Formula; Space group; System; Method; Result; experiment
ordered K₀.₅Rb₀.₅HI₂; I422; -; LDA; CBM effective mass 0.82 mₑ; -
Y₄NO₃; Pm3̄m; -; optB86b-vdW; E_f -2.86 eV per atom; -
MgCd₅Se₃Te₃; P3m1; -; PET-MAD-S 1.6+D3(BJ) (machine-learned potential); incompressibility 43 GPa; -
ordered AlTe₀.₅Se₀.₂₅S₀.₂₅; R3m; -; PET-MAD-S 1.6+D3(BJ) (machine-learned potential); "elastic stiffness c44 9.28 GPa; VRH Poisson's ratio 0.213"; -
InLuOSe₂; P4/nmm; -; PBEsol+SOC; theoretical lowest direct bandgap 0.383 eV; -
ordered Nb₀.₁₂₅Ta₀.₈₇₅; P4/mmm; -; HISS; atomic volume 18.1 Å³ per atom; -
cadmium telluride; -; at 4 GPa; LDA; atomic volume 30.3 Å³ per atom; CdTe (F-43m) at ambient pressure: volume 34.01 Å³/atom (diffraction)
HgCuAgSiS₄; I4̄; -; PET-OMat-S (machine-learned potential); "elastic stiffness c44 28.98 GPa; VRH Poisson's ratio 0.342; polycrystalline longitudinal sound velocity 4.247 km/s; vt (polycrystal) 2.079 km/s; elastic Debye temperature θD 251.2 K"; -
MoW₂Ta₃; P3m1; -; EAM (force field); lowest zone-center optical phonon frequency (negative if imaginary) 113.5 cm⁻¹; -
MoPd2Au2; P-3m1; -; EAM (force field); incompressibility 152 GPa; -
YAcRb₂Te₄; P2/m; -; r²SCAN; mean bond length at the Te site for 6-fold coordination 3.468 Å; -
CsRbMg2Cl6; Fm-3m; -; LDA; incompressibility 41 GPa; -